Calculated properties

compound, space group, system, functional, remark, result, experimental value
monoclinic TiSn2PtSe8, "Cm, monoclinic", -, r2SCAN+rVV10, -, a-axis length 24.41 Å; unit-cell parameter b 3.746 Å; c-axis length 6.558 Å; density ρ 6.393 g/cc; average nearest-neighbour interatomic distance 2.578 Å; β angle of the conventional unit cell 105.6 degrees, -
tetragonal Ti2Ag, "I4/mmm, tetragonal", -0.75% [001] uniaxial strain, r²SCAN, -, a-axis length 2.951 Å; c-axis length 11.76 Å; density ρ 6.605 g/cc; average nearest-neighbour interatomic distance 2.826 Å; minimum first-shell distance around Ti 2.790 Å; longest Ti–X distance (X = first-shell neighbor) 2.951 Å, "unstrained Ti2Ag (MoSi2 type (C11b), I4/mmm): a = 2.95 Å"
orthorhombic ZnInPO, "Pmc2_1, orthorhombic", -0.75% [100] uniaxial strain, r²SCAN, -, a-axis length 3.857 Å; unit-cell parameter b 6.226 Å; c-axis length 5.908 Å; density ρ 5.318 g/cc; average nearest-neighbour interatomic distance 2.155 Å; minimum first-shell distance around P 2.293 Å, -
Cu3Au-type Pt3Sn, -, +2% [111] uniaxial strain, r²SCAN, -, a-axis length 4.035 Å; density ρ 17.80 g/cc; average nearest-neighbour interatomic distance 2.828 Å; minimum first-shell distance around Pt 2.828 Å; longest Pt–X distance (X = first-shell neighbor) 2.878 Å; average transverse strain -0.659 %, "unstrained Pt3Sn (ordered Cu3Au type, Pm-3m): a = 3.993 Å"
monoclinic In5Ga3Te8, "Pm, monoclinic", +1.5% (001) biaxial strain, PBEsol, -, a-axis length 4.469 Å; unit-cell parameter b 4.380 Å; c-axis length 23.24 Å; density ρ 6.585 g/cc; average nearest-neighbour interatomic distance 2.801 Å; minimum first-shell distance around Te 2.699 Å, -
orthorhombic Hf2ZrScNb4, "Cmm2, orthorhombic", ordered Cmm2 structure with 0% unlike-atom pairs, r²SCAN, -, a-axis length 3.370 Å; unit-cell parameter b 5.057 Å; c-axis length 19.16 Å; density ρ 8.797 g/cc; average nearest-neighbour interatomic distance 2.794 Å, -
triclinic C4H5BrN2O, "P-1, triclinic", under 1 GPa, r2SCAN+D3(BJ), -, a-axis length 6.167 Å; unit-cell parameter b 6.840 Å; c-axis length 7.035 Å; density ρ 2.231 g/cc; average nearest-neighbour interatomic distance 1.226 Å; minimum first-shell distance around H 1.008 Å, -
LaPb2TaO6, I4/m, at 6 GPa, HSE06, -, a-axis length 5.853 Å; c-axis length 8.595 Å; density ρ 9.364 g/cc; average nearest-neighbour interatomic distance 2.135 Å; ⟨d⟩ from the La site to its 6 NNs 2.341 Å, -
trigonal Be3Zn3S4Te2, "P3m1, trigonal", +0.75% (0001) biaxial strain, HSE06, -, a-axis length 3.851 Å; c-axis length 18.69 Å; density ρ 4.197 g/cc; average nearest-neighbour interatomic distance 2.260 Å; minimum first-shell distance around Zn 2.341 Å; longest Zn–X distance (X = first-shell neighbor) 2.641 Å, -
cubic Cs3TbF6, "Fm-3m, cubic", -, PBEsol, -, a-axis length 9.912 Å; density ρ 4.581 g/cc; average nearest-neighbour interatomic distance 2.507 Å, a = 9.8 Å (diffraction)
monoclinic SrH4O2Br2, "C2/m, monoclinic", -, PBEsol, doubtful, a-axis length 9.680 Å, -
orthorhombic CoCu5Pd3, "Imm2, orthorhombic", under 10 GPa, PBEsol, -, a-axis length 3.463 Å; unit-cell parameter b 7.907 Å; c-axis length 7.796 Å; density ρ 10.83 g/cc; average nearest-neighbour interatomic distance 2.509 Å; minimum first-shell distance around Pd 2.531 Å, -
FePt4Ni4, I4/mmm, -, PBEsol, -, a-axis length 7.821 Å; c-axis length 3.726 Å; density ρ 15.61 g/cc; average nearest-neighbour interatomic distance 2.512 Å, -
B11 TiAg, "P4/nmm, tetragonal", +1.6% [110] uniaxial strain, r²SCAN, -, a-axis length 2.911 Å; c-axis length 8.118 Å; density ρ 7.523 g/cc; average nearest-neighbour interatomic distance 2.835 Å; minimum first-shell distance around Ti 2.773 Å; longest Ti–X distance (X = first-shell neighbor) 2.946 Å, unstrained TiAg (P4/nmm): a = 2.903 Å
monoclinic In4AlAs5, "Cm, monoclinic", +1.5% (100) biaxial strain, HSE06, -, a-axis length 14.09 Å; unit-cell parameter b 4.317 Å; c-axis length 10.57 Å; density ρ 5.158 g/cc; average nearest-neighbour interatomic distance 2.580 Å; minimum first-shell distance around In 2.634 Å, -
trigonal CoAuCuBi3, "P-3m1, trigonal", under 6 GPa, r²SCAN, -, a-axis length 4.251 Å; c-axis length 15.77 Å; density ρ 12.73 g/cc; average nearest-neighbour interatomic distance 2.644 Å; minimum first-shell distance around Cu 2.499 Å; longest Cu–X distance (X = first-shell neighbor) 2.789 Å, -